Sn4SiGe3 (space group P3m1)
functional: PET-OMat-S (machine-learned potential)
volume: 29.4 Å³/atom

hexagonal Y₃Ni₁₃B₂ (space group P6/mmm)
functional: GGA-PBEsol
volume: 12.3 Å³/atom

tetragonal TaWRh₆ (space group P4/mmm)
functional: PET-OMat-S (machine-learned potential)
lowest optical phonon at the zone centre (negative if imaginary): 104.5 cm⁻¹

hexagonal LaPt₂B (space group P6₂22)
functional: SevenNet-l3i5 (machine-learned potential)
formation energy: -0.94 eV/atom

rock-salt PbTe (space group Fm-3m)
functional: r2SCAN meta-GGA
volume: 34.9 Å³/atom
experiment: volume = 33.73 Å³/atom (diffraction)

monoclinic Ni₃Cu₃Sn₂ (space group Pm), -3% uniaxial strain along [100]
functional: MACE-MPA-0 (machine-learned potential)
volume: 13.5 Å³/atom

rhombohedral CuBiNCl (space group R3m)
functional: rev-vdW-DF2
density: 7.555 g/cm³
mean distance to the nearest neighbour: 2.371 Å
lattice constant a: 3.537 Å
lattice constant c: 19.59 Å
mean distance from the Cl site to its 3 nearest neighbours: 2.403 Å

tetragonal SrPbTi₂O₆ (space group I-42m)
functional: GGA-PBE
remark: doubtful: it includes the strain energy of another functional's geometry
formation energy: -2.71 eV/atom

BaAg2SnS4 (space group I222), +1% biaxial strain in the (001) plane
functional: WC
calculated band gap: 0.45 eV
experiment: unstrained BaAg2SnS4 (I222): band gap = 1.77 eV (powder, UV-Vis-NIR diffuse reflectance)

cubic NiCo₂S₄ (space group Fd-3m), -3% uniaxial strain along [001]
functional: GGA-PBEsol
calculated band gap: 0.00 eV
experiment: unstrained NiCo2S4 (spinel, Fd-3m): band gap = 0 eV (metallic, no gap)

orthorhombic In₃Sb₂As (space group C222)
functional: SevenNet-l3i5 (machine-learned potential)
energy relative to the I-4m2 order: -3.304 meV/atom

cubic BaSrHfZrO₆ (space group F-43m)
functional: r2SCAN meta-GGA
density: 6.825 g/cm³
mean distance to the nearest neighbour: 2.244 Å
lattice constant a: 8.315 Å
mean distance from the Zr site to its 6 nearest neighbours: 2.090 Å

orthorhombic Nb₂TiTaO₈ (space group Pmmm)
functional: AM05
density of states within about 0.4 eV of the Fermi level: 0.488 states/eV per atom

trigonal TiSeTe (space group P-3m1), -2% biaxial strain in the (0001) plane
functional: DFT-LDA
density of states within about 0.2 eV of the Fermi level: 0.656 states/eV per atom
energy relative to the unstrained cell: 7.056 meV/atom
mean in-plane stress, positive in tension: -2.245 GPa

NbAlN2 (space group P-3m1), +1.2% biaxial strain in the (0001) plane
functional: MACE-MPA-0 (machine-learned potential)
remark: without LO-TO splitting
highest zone-center phonon: 633 cm-1

TaWS4 (space group P-6m2)
functional: LAK
remark: doubtful: it includes the strain energy of another functional's geometry
formation energy: -1.01 eV/atom